With LDA, we obtain for tetragonal LiCl (lithium chloride) in P4_2/mnm (remark: doubtful: it includes the strain energy of another functional's geometry) a ΔE_f of -2.0 eV atom⁻¹. Experiment gives LiCl (Fm-3m) a formation enthalpy of -408.5 kJ/mol (compiled standard enthalpy).
Calculations on monoclinic Te3 V2 in C2/m with HSE06+D3(BJ) (remark: doubtful: it includes the strain energy of another functional's geometry) yield a ΔE_f of -0.4 eV atom⁻¹.
With PBEsol, we obtain for YScPd2 in Fm-3m a ΔE_f of -0.8 eV atom⁻¹.
With PBEsol, we obtain for trigonal Al6 Cu3 Ir1 in P3m1 a ΔE_f of -0.4 eV atom⁻¹.
Calculations on tetragonal Ga3 In4 N7 in I-4m2 with PBEsol yield a ΔE_f of -0.2 eV atom⁻¹.
Calculations on orthorhombic TlP5 (thallium pentaphosphide) in Pmc2_1 with PBEsol yield a ΔE_f of 0.0 eV atom⁻¹.
With rVV10, we obtain for an ultrathin sheet of monoclinic As1 Cl1 Se1 in C2/m (layer count 1) a ΔE_f of -0.4 eV atom⁻¹.
With PBEsol, we obtain for monoclinic Ag1 Au1 Ir1 Zn6 in Cm a ΔE_f of -0.2 eV atom⁻¹.
With PBEsol, we obtain for orthorhombic Cr1 Mo7 W1 in Fmm2 a ΔE_f of 0.0 eV atom⁻¹.
With OFR2, we obtain for tetragonal Te4 Ti5 in I4/m (remark: doubtful: it includes the strain energy of another functional's geometry) a ΔE_f of -0.7 eV atom⁻¹.
Calculations on monoclinic Cu3 In5 Ni2 in Cm with LDA (remark: doubtful: it includes the strain energy of another functional's geometry) yield a ΔE_f of -0.1 eV atom⁻¹.
With r²SCAN, we obtain for orthorhombic Cs1 F4 Fe1 in Pbcm (remark: not the ground state; doubtful: it includes the strain energy of another functional's geometry) a ΔE_f of -2.8 eV atom⁻¹.
With PBEsol, we obtain for trigonal Ce1 O6 Ti2 in P-31m a ΔE_f of -3.2 eV atom⁻¹. Experiment gives Ce1 O6 Ti2 (C2/m) a formation enthalpy of -2949 kJ/mol (298 K, oxide melt drop solution calorimetry).
With rVV10, we obtain for Mo3WReS9Te in Cm a ΔE_f of -0.7 eV atom⁻¹.
Calculations on hexagonal Ba1 In1 Pt2 in P6_3/mmc with optPBE-vdW (remark: doubtful: it includes the strain energy of another functional's geometry) yield a ΔE_f of -0.7 eV atom⁻¹.
Calculations on monoclinic N3 Sc1 W1 in P2_1/m with PBEsol yield a ΔE_f of -1.0 eV atom⁻¹.
Calculations on orthorhombic Ge4 Mo1 W1 in Cmmm with HSE06 (remark: doubtful: it includes the strain energy of another functional's geometry) yield a ΔE_f of -0.1 eV atom⁻¹.
Calculations on an ultrathin sheet of monoclinic Pt1 Se8 Sn1 V2 in C2/m (layer count 1) with LDA (remark: doubtful: it includes the strain energy of another functional's geometry) yield a ΔE_f of -0.3 eV atom⁻¹.
With MS-B86bl, we obtain for orthorhombic Hf1 O8 Ti2 W1 in Cmmm (remark: doubtful: it includes the strain energy of another functional's geometry) a ΔE_f of -2.7 eV atom⁻¹.
Calculations on orthorhombic In2O3 (indium oxide) in Pbcn with r²SCAN yield a ΔE_f of -1.8 eV atom⁻¹. When In2O3 (Ia-3) is measured, the formation enthalpy is -221.3 kcal/mol (298 K).
Calculations on cubic Al1 Fe1 Mn1 Ti1 in F-43m with GAM (remark: doubtful: it includes the strain energy of another functional's geometry) yield a ΔE_f of -0.2 eV atom⁻¹.
Calculations on monoclinic O8 Ti1 W3 in P2 with r²SCAN yield a ΔE_f of -2.3 eV atom⁻¹.
Calculations on tetragonal Ca1 Fe1 Ir1 P2 in I-4m2 with PET-OMat-S (machine-learned potential) yield a ΔE_f of -0.8 eV atom⁻¹.
With N12, we obtain for orthorhombic Cu6 Fe1 Mn1 Sc8 in Fmmm (remark: doubtful: it includes the strain energy of another functional's geometry) a ΔE_f of -0.1 eV atom⁻¹.
Calculations on hexagonal H1 Lu1 Te1 in P-6m2 with r²SCAN yield a ΔE_f of -1.2 eV atom⁻¹.
With LDA, we obtain for tetragonal Ga8 Sn1 in I4/mmm a ΔE_f of 0.1 eV atom⁻¹.
With HSE06, we obtain for tetragonal SnS (tin monosulfide) in P4/nmm (remark: doubtful: it includes the strain energy of another functional's geometry) a ΔE_f of -0.3 eV atom⁻¹. Experiment gives SnS (Pnma) a formation enthalpy of -100.4 kJ/mol (298 K, marked uncertain).
Calculations on triclinic As3 Ga3 In1 P1 in P1 with LDA (remark: doubtful: it includes the strain energy of another functional's geometry) yield a ΔE_f of -0.3 eV atom⁻¹.
With PET-MAD-S 1.6+D3(BJ) (machine-learned potential), we obtain for monoclinic Cs2 I5 Tl3 in C2/m a ΔE_f of -1.3 eV atom⁻¹.
With r²SCAN, we obtain for orthorhombic Al1 Ga1 In3 Sb5 in Imm2 a ΔE_f of -0.2 eV atom⁻¹.
With OFR2, we obtain for Ba3TaNbCrO9 in P3m1 (remark: doubtful: it includes the strain energy of another functional's geometry) a ΔE_f of -3.0 eV atom⁻¹.
Calculations on orthorhombic Au1 Ir2 Lu2 Mg3 Y1 in Amm2 with r²SCAN yield a ΔE_f of -0.7 eV atom⁻¹.